Compound	Symmetry	System	experiment	Method	Remark	Calculated lowest direct bandgap [eV]
GeSi2O6	C2	-1.6% uniaxial strain along [001]	-	LDA	-	5.355
wurtzite InAs	-	-	InAs (wurtzite, P63mc): band gap 0.48 eV (nanostructure, 10 K, polarized photocurrent spectroscopy)	HSE06	-	0.249
BrF3	Cmc21	-	-	GW (G₀W₀@PBE)	-	5.407
Sb2SeTe2	-	ultrathin sheet	-	HSE06	-	1.234
InGa3O6	R3	biaxially strained by -1.6% in the (0001) plane	In0.5Ga1.5O3 (alloy, monoclinic beta-Ga2O3 type (dominant), C2/m): band gap 4.55 eV (film)	r²SCAN	-	3.082
Ga3AlPSb3	P1	same cell size and shape as Ga3AlPAs3	-	AM05	-	0.331
B2AsSb	P-4m2	-	-	GW (G₀W₀@PBE)	-	1.383
Mg2Zn3O5	Imm2	-4.5% strain along the [100] axis, no transverse cell relaxation	Zn0.6Mg0.4O (alloy, wurtzite, P63mc): optical gap 4.35 eV (film, 298 K, approximate, excitonic absorption edge, barrier layers, optical transmittance)	GGA-PBEsol	-	1.530
YNbO4	I-4m2	at 8 GPa	YNbO4 (C2/c) at ambient pressure: optical gap 4.3 eV (luminescence excitation spectrum)	mBJ	-	3.342
GeSe	-	ultrathin sheet, biaxial strain ε∥ = +3%	-	AM05	doubtful	1.347
ZrSe2	P42/nmc	-	ZrSe2 (P-3m1): smallest direct gap 1.61 eV	B3PW91	-	1.623
LuGaO3	P63/mmc	-2.4% [1-100] uniaxial strain	-	PBE0@PBE	-	5.573
SnO	-	ultrathin sheet, biaxial strain ε∥ = +2%	-	GGA-PBEsol	-	2.809
Cd2SSe	P3m1	+1% (0001) biaxial strain, out-of-plane dimension fixed	-	optB88-vdW	-	0.500
Zn6S3SeTe2	P3m1	-	-	HSEsol	-	1.341
Pb2HfTiO6	R3m	-	-	HSE06	-	4.199
Y2Ga2AlInN6	P1	biaxially strained by +1.6% in the (001) plane	-	r²SCAN	-	2.467
CdZnSeTe	P3m1	-	-	mBJ	-	1.868
HfSe2	P21/c	biaxially strained by +1% in the (100) plane	unstrained HfSe2 (1T, P-3m1): smallest direct gap 2.02 eV (reflectivity)	AM05	-	0.848
CaMg2Sb2	P-3m1	-	-	PBE0@PBE	-	2.569
GeSc2Se2Te2	I-4m2	+3% [100] uniaxial strain	-	LDA	doubtful: the gap is so narrow that the bands may be crossed or inverted	0.238
Ga3AlP2As2	P-4m2	-	-	LDA	-	1.036
SSeI4	Cmmm	at 2 GPa	-	PBE0@PBE	-	2.002
SnTeO4	Cmmm	-	-	LDA (VWN)	-	1.756
Pb2BiNbO6	Pmm2	-	-	PBE0@PBE	-	3.193
NaMgHBr2	P2/m	same cell size and shape as NaMgHCl2	-	PBE+D3(BJ)	-	4.341
SnGeO2	P4/nmm	+2% [110] uniaxial strain	-	PBE0@PBE	-	3.260
Ga3PAs2	P63mc	-	-	HSE06@PBE	-	1.500
In2PAs	P-4m2	biaxially strained by +1% in the (001) plane	-	HSE06	-	0.625
MgCdS2	P4/mmm	-	-	r²SCAN	-	2.108
TiSiO4	Cmmm	-	-	PBEsol0	-	3.409
BaSnHf2O6	Pmm2	-	-	LDA	-	3.204